Compound  Symmetry  System  Functional  Theoretical energy band gap [eV]  experiment
ZrNbGe2Sb2  P4mm, No. 99  -3% biaxial strain in the (001) plane  rev-vdW-DF2  0.0  -
ZrTi2CuO  I4/mcm  on the lattice of ZrTi2PdO  HISS  0.0  -
Y2Fe4Si3Ge  Amm2  +2.4% biaxial strain in the (001) plane  SCAN  0.0  -
TaMoRhPt  Pmmm  -  DFT-r2SCAN  0.0  -
ScHfRuCu  F-43m  -  SOGGA  0.0  -
PdAuIn2  P-3m1, No. 164  -  TPSS  0.0  -
HfSSe  P3m1, No. 156  -  PBEsol0  1.7  -
Pd4AuIn  C2/m, No. 12  at 3 GPa  DFT-HSE06  0.0  -
K5CuSb2  R-3m, No. 166  -  evGW0@r2SCAN  1.9  -
ordered Mo0.5W0.5Rh3  P-6m2, No. 187  -  TM  0.0  -
HfS  P63mc, No. 186  -  M06-SX  0.2  -
Ta3MoN2  P3m1, No. 156  -  HSEsol+SOC  0.0  -
ZrSnS2Se2  Cm, No. 8  -  HSE06+D3(BJ)  0.3  -
SrMgAg2In2  P-3m1  -  DFT-HSE06  0.0  -
Ge3S5Se  Cm  -  DSH  1.3  -
TaNiGa  F-43m, No. 216  +2% biaxial strain in the (001) plane  DFT-HSE06  0.3  -
TlSbTeO6  P312  -  DFT-HSE06  2.9  -
ordered Ga0.25Al0.75N  Cm, No. 8  -1.5% biaxial strain in the (001) plane  DFT-HSE06  5.1  Ga0.25Al0.75N (alloy, wurtzite, P63mc): band gap 5.25 eV (film, 300 K, deep-UV photoluminescence)
MoO3  P63, No. 173  +2.4% biaxial strain in the (10-10) plane  HLE16  2.2  unstrained MoO3 (Pnma): optical gap 3.05 eV (approximate)
Sr3InO  Pm-3m, No. 221  -  DFT (LDA)  0.0  -
SrZrAu2  P4/mmm  on the lattice of SrZrPd2  DFT-HSE06  0.0  -
CsVOBr3Cl  P1, No. 1  -  DFT-HSE06  2.1  -
Li5Cl4F  R-3m  -  DFT-PBEsol  5.5  -
In5NP4  R3m, No. 160  +1.5% uniaxial strain along [0001]  HISS  0.2  -
β-HgS  -  -  revPBE0  1.2  HgS (F-43m): optical gap 0.54 eV (film, absorption edge from transmission and reflection)
α-cristobalite-like CO2  P41212  -  DFT-r2SCAN  7.5  -
WCu  P-1, No. 2  -  DFT-HSE06  0.0  -
PbCd2Se2S  Cm  -  DFT-r2SCAN  1.9  -
RbBa2TaO5  Immm, No. 71  on the lattice of RbSr2TaO5  DFT-r2SCAN  4.0  -
BaNiF6  R-3m, No. 166  -1% uniaxial strain along [1-100]  DFT-PBEsol  1.4  -
ZrHf2SSe5  P3m1, No. 156  -  DFT-HSE06  1.1  -
MgCdPbZnSe4  I-4, No. 82  +1% uniaxial strain along [110]  vdW-DF2  1.0  -